Calculated properties

BaGa3Au2 [P-3m1] was studied in PBE, where its calculated band gap equals 0.00 eV.
Within r2SCAN, the (11-20) surface of InAlO3 [R3m] (9.7 Å film) is found to have a calculated band gap of 1.86 eV.
Within PBEsol, Ag2GaSn [P-6m2] is found to have a calculated band gap of 0.00 eV.
Within PBE, the (10-10) face of ZnO (zinc monoxide) (slab thickness = 8.5 Å) is found to have a calculated band gap of 1.04 eV. Experiment gives bulk ZnO (P63mc) a band gap of 3.37 eV (300 K).
A sheet of 1T-SnSe2 [P-3m1] (1 layer) was studied in HSEsol, where its calculated band gap equals 1.39 eV. Measurements on bulk SnSe2 (P-3m1) find a band gap of 1.23 eV (piezoreflectance and absorption).
Within GW (G0W0 from PBE), tetragonal GaBAs2 [P-4m2, no. 115] is found to have a calculated band gap of 0.90 eV.
Within HSE06, a theta-aluminium oxide(100) slab (slab thickness = 17.4 Å) is found to have a calculated band gap of 5.94 eV. Experimentally, bulk Al2O3 (θ, C2/m) has a band gap of 7.4 eV.
Within PBE, a monoclinic NbVO5(010) slab [Cm, no. 8] (slab thickness = 5.6 Å) is found to have a calculated band gap of 2.12 eV.